Compound; Symmetry; System; Theory; Result; observed
TlAuGeTe3; P4/mcc; (110) surface; DFT-r2SCAN; surface energy 0.1 J/m2; -
HfNb2Cu (001) surface; P4/nmm; -; DFT-r2SCAN; work function 4.5 eV; -
ReOs3Si4; R3; -; DFT-r2SCAN; "shear modulus 81 GPa; Young's modulus 217 GPa"; -
Mg2ScAsSe2; P3m1; -; r²SCAN with independent particles and G0W0's gap; "spread of the onset of absorption between polarisations 0.19 eV; electronic permittivity by independent particles 7.70; limiting solar efficiency of a film 500 nm thick 4.6 %; absorption coefficient at 589 nm 0.00 per μm"; -
Ca2MgPd3 (0001) surface; R-3m; -; DFT-r2SCAN; surface energy 1.1 J/m2; -
K5TeSe2; I4/m; -; HSE06+D3; volume 31 Å³/atom; -
Co3Be3SiB2; P-62m; (10-10) surface, no spin; DFT-PBEsol; surface energy 1.8 J/m2; -
kesterite copper zinc silicon sulfide; -; temperature: 600, bands: hse06, doping: 21; Boltzmann transport at a constant relaxation time (r²SCAN's bands fitted to HSE06's, with spin-orbit coupling); "peak power factor with holes at 600 K for 10 fs 55.6 μW/(cm K²); peak power factor with holes at 600 K for 10 fs along the best axis 57.3 μW/(cm K²); ratio of the best axis's peak power factor with holes at 600 K to the worst axis's at that doping 1.1"; -
Bi8Fe5Cr3O24; P1; -; r²SCAN+U; energy of formation -1.6 eV/atom; -
LiCuFeSnS4 (201) surface; Pm; -; DFT-r2SCAN; surface energy 0.3 J/m2; -
BePtS2; P42/mmc; -; DFT-r2SCAN; calculated band gap 0.9 eV; -
SrCu2As2; I4/mmm; -; DFT-r2SCAN; "density 6.38 g/cm³; energy above competing phases 11 meV/atom; cohesive energy 3.66 eV/atom; states at Fermi level 0.35 per eV per atom"; -
nitryl fluoride (NO2F); Cmcm; (010) facet; r²SCAN+rVV10; surface energy 0.1 J/m2; -
Ca2OBr2; P21/m; -; DFT-r2SCAN; bulk modulus 25 GPa; -
YAlC; Cmcm; -; rev-vdW-DF2; calculated band gap 0.0 eV; -
CaPb4Te5 (001) surface; I4/m; -; r²SCAN+rVV10; surface energy 0.3 J/m2; -
Mg2AgB3; P-3m1; -; DFT-r2SCAN; "shear modulus 81 GPa; Young's modulus 197 GPa"; -
Mg4Si3As6Te; R3; -; r²SCANh; "calculated least direct gap 2.50 eV; calculated band gap with spin-orbit coupling 2.34 eV; density 3.68 g/cm³; energy above competing phases 41 meV/atom"; -
ruthenium dioxide (RuO2); Pbcn; -; r²SCAN+rVV10; volume 10 Å³/atom; RuO2 (P42/mnm): volume 10.45 Å³/atom (diffraction)
OsO2; P42/mnm; spin-orbit: if heavy; the Boltzmann equation for a metal (r²SCAN, scaled by Ziman's formula, with PBEsol's spin-orbit correction); phonon-limited resistivity at 77 K by Ziman's formula in r2SCAN, with any correction for spin-orbit coupling 1.37 μΩ cm; -
Nb5As4; I4/m; -; DFT-r2SCAN; "density 7.46 g/cm³; energy above competing phases 30 meV/atom; cohesive energy 5.56 eV/atom; states at Fermi level 0.34 per eV per atom"; -
Sc2IrO6; P42/mnm; -; DFT-r2SCAN; volume 12 Å³/atom; -
SmPd5Au4; Cmmm; -; DFT-r2SCAN; "phonon-limited resistivity at 300 K along the best direction in r2SCAN 7.23 μΩ cm; ratio of the highest to the lowest resistivity by direction in r2SCAN 1.58; phonon-limited resistivity at 77 K by Ziman's formula in r2SCAN 1.77 μΩ cm; rise of the phonon-limited resistivity with temperature at 300 K in r2SCAN 0.346 % per K; Drude lifetime of the electrons at 300 K in r2SCAN 31.9 fs; plasma energy in r2SCAN 4.16 eV"; -
MgNi10V2O16; R-3m; -; r²SCAN+U; volume 10 Å³/atom; -